Computed values

[optB88-vdW] TiIrCo₂ (space group P4/mmm), (110)-plane biaxial strain: -1%: calculated bandgap energy = 0.00 eV
[revPBE] SnSe, sheet, +2% in-plane biaxial strain: calculated bandgap energy = 1.32 eV
[rVV10] α-Sc: calculated bandgap energy = 0.00 eV; vs expt.: band gap = 0 eV (a metal, no gap)
[DFT (PBE)] ordered PtIn₁.₅Ga₀.₅ (space group P4̄m2), uniaxial [100] strain of +2%: calculated bandgap energy = 0.00 eV
[DFT (PBEsol)] ordered Sn₀.₅Si₀.₅O₂ (space group P2), +2.4% biaxial strain parallel to (100), zero out-of-plane strain: calculated bandgap energy = 2.11 eV
[mBJ] Mg2SnGeO6 (space group R3): calculated bandgap energy = 4.13 eV
[DFT (PBE)] Bi₂Se₃, sheet: calculated bandgap energy = 1.13 eV
[PBE+D3] AuSbSSe (space group R3m), at 2 GPa: calculated bandgap energy = 0.44 eV
[HSE06 hybrid DFT] rhombohedral Al₄C₃ (space group R3̄m): calculated bandgap energy = 2.17 eV; vs expt.: band gap = 2.3 eV (single crystal, optical absorption)
[GW (G0W0 from PBE)] Pb₂ZrSnSe₆ (space group Cm): calculated bandgap energy = 1.37 eV
[r2SCAN meta-GGA] CdHgSe2 (space group P4/mmm), started as P4/mmm: calculated bandgap energy = 0.00 eV
[HSE06@PBE] Zn2SSe (space group R3m): calculated bandgap energy = 2.58 eV
[DFT (PBE)] Cs₃BiSbI₉ (space group P3m1): calculated bandgap energy = 1.79 eV
[HSE06 hybrid DFT] Ce₂HfO₆ (space group P3̄m1): calculated bandgap energy = 3.30 eV
[optB86b-vdW] ordered SnS₁.₅Se₀.₅ (space group Ima2), (001)-plane biaxial strain: -0.5%: calculated bandgap energy = 0.73 eV
[HSE06@PBE] Cs4ClBr3 (space group Cmmm): calculated bandgap energy = 5.44 eV
[PBE+D3(BJ)] HfMoSe₄ (space group P3̄m1), (0001)-plane biaxial strain: +0.75%: calculated bandgap energy = 0.00 eV
[r2SCAN meta-GGA] MoSe2, sheet: calculated bandgap energy = 1.53 eV
[HSE06 hybrid DFT] MgGeN₂ (space group R3m), 5 GPa: calculated bandgap energy = 1.56 eV; vs expt.: MgGeN2 (Pna21): band gap = 4.28 eV (film, optical transmittance)
[HSE06@PBE] K₂PtF₆ (space group P3̄m1): calculated bandgap energy = 4.75 eV
[DFT (PBE)] MnFePdNi5 (space group P4/mmm): calculated bandgap energy = 0.00 eV
[DFT-LDA] CaZrMn2Co2 (space group Imm2): calculated bandgap energy = 0.00 eV
[DFT (PBE)] marcasite-type RuAs₂ (space group Pnnm): calculated bandgap energy = 0.48 eV; vs expt.: band gap = 0.8 eV (powder, 300 K, optical reflectance)
[GW (G0W0 from LDA)] LiNaO (space group P4/nmm), -2.4% biaxial strain in the (001) plane: calculated bandgap energy = 6.17 eV